First-principles data

Task: estimate the HSE06 result for LaAuIn2Si [No. 44].
Answer: V/N 23.2 Å^3/atom

Task: estimate the r²SCAN result for Sc3AlN4 [Pm-3m] (-1.5% uniaxial strain along [001]).
Answer: V/N 10.7 Å^3/atom

Task: estimate the PET-MAD-S 1.6 (machine-learned potential) result for FrCsRb2Pt2H4 [Amm2].
Answer: V/N 25.4 Å^3/atom

Q: What does GFN1-xTB (tight binding) give for In5NP2As2 [R3m] (-0.8% biaxial strain in the (0001) plane)?
A: The V/N is 24.7 Å^3/atom.

Task: estimate the HSE06 result for BaSrCu3O5 [No. 38].
Answer: V/N 14.1 Å^3/atom

Q: What does PBEsol give for Au2AgPd2Sn [No. 115]?
A: The V/N is 19.5 Å^3/atom.

Task: estimate the HSE06 result for Sr2Ag3 [No. 71] (remark: doubtful: it relaxed to a cell whose proportions differ from the given one's by over 8%).
Answer: V/N 28.5 Å^3/atom

Q: What does PBEsol give for Sr2NiAgSi6 [No. 38]?
A: The V/N is 18.0 Å^3/atom.

Q: What does optPBE-vdW give for M-type LuTaO4 [C2/c] (-1.5% uniaxial strain along [001])?
A: The V/N is 12.2 Å^3/atom.
When unstrained LuTaO4 (P2/c) is measured, the volume is 11.92 Å³/atom (diffraction).

Q: What does MACE-MPA-0 (machine-learned potential) give for BiNbO4 [C2/c] (-2% biaxial strain in the (001) plane)?
A: The V/N is 13.3 Å^3/atom.
Experimentally, unstrained BiNbO4 (P-1) has a volume of 13.55 Å³/atom (diffraction).

Task: estimate the r²SCAN result for Y2Sc3AgSe8 [No. 160].
Answer: V/N 26.9 Å^3/atom

Task: estimate the r2SCAN+SOC result for Y6In2GaP3 [No. 12] (+1% biaxial strain parallel to (010)).
Answer: V/N 26.0 Å^3/atom

Task: estimate the HSE06+D3(BJ) result for PO2 [No. 5].
Answer: V/N 15.8 Å^3/atom

Task: estimate the PET-OMAD-S (machine-learned potential) result for Li3Lu2ScPt3Pb3 [No. 44].
Answer: V/N 18.4 Å^3/atom

Task: estimate the HISS result for Ti3NbAl4 [C2/m].
Answer: V/N 16.1 Å^3/atom

Q: What does HSE06 give for full-Heusler Co2MnSb?
A: The V/N is 13.4 Å^3/atom.

Task: estimate the r2SCAN+D3(BJ) result for TiAs2S6 [No. 146].
Answer: V/N 23.6 Å^3/atom

Q: What does PBEsol give for KPO3 [No. 160]?
A: The V/N is 17.1 Å^3/atom.
As measured, KPO3 (Pnma) has a volume of 17.11 Å³/atom (diffraction).

Q: What does PET-OMat-S (machine-learned potential) give for Ru5Ni [No. 187] (uniaxial strain ε = +1.2% along [1-100])?
A: The V/N is 13.5 Å^3/atom.

Q: What does r2SCAN+SOC give for La3Y3Zn3AlTl2 [Imm2]?
A: The V/N is 26.5 Å^3/atom.

Q: What does vdW-DF2 give for LaYPd2Ga2 [No. 164]?
A: The V/N is 23.4 Å^3/atom.

Q: What does PET-OMat-S (machine-learned potential) give for CdSnZn2Te4 [No. 82] (uniaxial strain ε = +0.75% along [001])?
A: The V/N is 35.2 Å^3/atom.

Task: estimate the HSE06 result for ZrAuGa2 [P4/mmm].
Answer: V/N 17.5 Å^3/atom

Q: What does SevenNet-l3i5 (machine-learned potential) give for RbNa2H2F [No. 139]?
A: The V/N is 18.4 Å^3/atom.

Task: estimate the PET-OMAD-S+D3(BJ) (machine-learned potential) result for GeTiO4 [No. 14].
Answer: V/N 9.7 Å^3/atom

Task: estimate the r²SCAN result for Ag2ZnSiSSe3 [Cm] (-0.8% biaxial strain in the (100) plane).
Answer: V/N 23.0 Å^3/atom

Q: What does r²SCAN give for AgH3NBr [No. 11]?
A: The V/N is 14.1 Å^3/atom.
When it is measured, the volume is 13.75 Å³/atom (100 K, diffraction).

Q: What does PET-OMat-S (machine-learned potential) give for InGa2AlP4 [No. 111]?
A: The V/N is 22.2 Å^3/atom.

Q: What does SevenNet-l3i5 (machine-learned potential) give for Sn2OFBr [No. 67]?
A: The V/N is 21.4 Å^3/atom.

Task: estimate the PBEsol result for Hf2ZrGeO8 [No. 82].
Answer: V/N 10.8 Å^3/atom

Task: estimate the HSE06 result for Zr3MoRu2 [No. 123].
Answer: V/N 17.5 Å^3/atom

Task: estimate the AM05 result for Pd4Ag [R-3m].
Answer: V/N 14.8 Å^3/atom